DFT results

compound	symmetry	system	theory	remark	result	measured
L12 Al₃Sc	-	-	optB86b-vdW	-	C33 184 GPa; C44 70.9 GPa; C66 70.9 GPa	-
calcite-type BO₃V	-	-	HSE06+D3	-	net spin moment 0.40 μ_B/atom	net moment 0.362 μB/atom (from static magnetisation)
scheelite-type CaMoO4	I41/a	-	PET-OMAD, Reuss's bound at 300 K, on a structure that the potential relaxed and DFT didn't	-	compression modulus 74 GPa	bulk modulus 80.5 GPa (single crystal, 298 K, Reuss value from single-crystal elastic constants)
NbO₆Sr₂Yb	P2₁/c	-	revPBE+D3	-	Yb spin magnetic moment ms 0.84 μ_B	-
CuSe3Br	Pmna	-	revTPSS	-	average volume per atom 25.5 A^3/atom	volume 24.80 Å³/atom (diffraction)
chalcopyrite As₂CdGe	-	on the r2SCAN+rVV10 structure	PBEsol-1/2	-	calculated VBM–CBM gap 0.53 eV	band gap 0.56 eV (295 K, infrared transmission)
CoGa2O4	Imma	-	PBE+D3	D3 may have made this false	Co spin magnetic moment ms 2.45 μ_B	-
CuSO4	Pnma	-	HSE06+D3	-	ε∞ 2.98	-